According to PBEsol+D3, the (11-20) surface of Ga2NAs (R3m) (7.3 Å film) has an ionization energy of 4.90 eV. At the rev-vdW-DF2 level, a sheet of 3R-WS2 (R3m) (3 layers) (remark: doubtful) shows an ionization energy of 5.30 eV. Measurements on WS2 (R3m) find an ionisation energy of 5.74 eV (film, 1 layer). According to PBE, the (11-20) surface of CuPt-ordered Ga2PAs (R3m) (6.0 Å film) has an ionization energy of 4.82 eV. According to revPBE, the (110) surface of Sn2GeSi (C2/m) (18.3 Å film, hydrogen-capped) has an ionization energy of 4.34 eV.